First-principles data

- HZn2BO4 (P21, no. 4): DFT-HSE06 formation energy -1.80 eV/atom [experimental value: formation enthalpy = -3030 kJ/mol for Zn4B2H2O8 (powder, solution calorimetry in hydrochloric acid)]
- Hg3InGa2Te3I3 (P31m, no. 157): SCAN+rVV10 formation energy -0.41 eV/atom
- Zr-Ti-Zn compound Zr3Ti2Zn (P4/mmm, no. 123): DFT (LDA) (remark: doubtful: it includes the strain energy of another functional's geometry) formation energy -0.02 eV/atom
- InGaS2Se (Cmc21, no. 36): PET-OMAD-S+D3(BJ) (machine-learned potential) formation energy -0.67 eV/atom
- Bi2S3O12 (C2/c, no. 15): r2SCAN+D3(BJ)-ATM formation energy -1.51 eV/atom [experimental value: Bi2S3O12 (phase not stated): formation enthalpy = -2544.3 kJ/mol (298 K)]
- V2CS2 (P-3m1, no. 164): rVV10 formation energy -0.81 eV/atom
- Au-In-Bi compound Au3In2Bi2 (C2/m, no. 12): DFT-r2SCAN formation energy -0.06 eV/atom
- titanium tantalum boride (TiTaB3) (Cmcm, no. 63): r2SCAN+SOC (remark: doubtful: it includes the strain energy of another functional's geometry) formation energy -1.01 eV/atom
- Ti-Ta-Co compound Ti5TaCo4 (P4/mmm, no. 123): MACE-MPA-0 (machine-learned potential) formation energy -0.31 eV/atom
- tin germanide (SnGe2) (I41/amd, no. 141): PET-MAD-S 1.6 (machine-learned potential) formation energy 0.04 eV/atom
- Cd2Si2PAs3 (C2): rSCAN formation energy -0.22 eV/atom
- indium gallium antimonide (In2Ga5Sb7) (Cm, no. 8): DFT-r2SCAN formation energy -0.22 eV/atom
- Ti2N2O (Cmc21, no. 36): DFT-r2SCAN formation energy -2.04 eV/atom
- ordered Sn0.25Ge0.5Si0.25C (I-4, no. 82): vdW-DF3-opt1 (remark: doubtful: it includes the strain energy of another functional's geometry) formation energy 0.34 eV/atom
- ordered AlAs0.5Sb0.5 (R-3m, no. 166): optB88-vdW (remark: doubtful: it includes the strain energy of another functional's geometry) formation energy -0.11 eV/atom
- Rh-Al compound RhAl3 (P63/mmc, no. 194): DFT-HSE06 (remark: doubtful: it includes the strain energy of another functional's geometry) formation energy -0.80 eV/atom
- ZrSiSe4 (I41/a, no. 88): DFT-HSE06 formation energy -0.79 eV/atom
- magnesium silver indium selenide (Mg2AgInSe4) (I-42m, no. 121): DFT-PBEsol formation energy -0.79 eV/atom
- Ag-Cu compound AgCu4 (P4/nmm, no. 129): DFT-HSE06 (remark: doubtful: it includes the strain energy of another functional's geometry) formation energy 0.05 eV/atom
- Ta-Os-Ru compound Ta4OsRu3 (C2, no. 5): PET-MAD-S 1.6 (machine-learned potential) formation energy -0.33 eV/atom
- strontium zinc fluoride (SrZn2F6) (P-31m, no. 162): BEEF-vdW (remark: doubtful: it includes the strain energy of another functional's geometry) formation energy -2.98 eV/atom
- Nb4Ir5 (I4/mmm): DFT (LDA) (remark: doubtful: it includes the strain energy of another functional's geometry) formation energy -0.49 eV/atom
- Sn6Se2S3 (C2, no. 5): DFT-HSE06 (remark: doubtful: it includes the strain energy of another functional's geometry) formation energy -0.23 eV/atom
- Ta-W-Co compound TaWCo3 (Cc, no. 9): DFT-r2SCAN formation energy 0.08 eV/atom
- dinickel germanide (P-62m, no. 189): SOGGA formation energy -0.41 eV/atom [experimental value: Ni2Ge (Pnma): formation enthalpy = -26.3 kcal/mol (298 K)]
- barium tin zinc antimonide (BaSnZnSb2) (Cmc21, no. 36): DFT (LDA) formation energy -0.45 eV/atom
- W4Mn3Cr5Ge2Si2 (Fmm2, no. 42): DFT-PBEsol formation energy -0.08 eV/atom
- magnesium beryllium lead phosphide (MgBePb2P4) (I-4, no. 82): DFT-r2SCAN formation energy -0.14 eV/atom
- Po2Bi2S (R-3m): rev-vdW-DF2 formation energy -0.26 eV/atom
- ZrTeS4 (P2/m): rVV10 formation energy -0.86 eV/atom
- Ba-Cu-Ga compound BaCuGa2 (Cmcm, no. 63): MACE-MPA-0 (machine-learned potential) formation energy -0.35 eV/atom
- Ir-Co-Ni-Pt compound Ir2Co8NiPt (C2, no. 5): MACE-MPA-0 (machine-learned potential) formation energy 0.03 eV/atom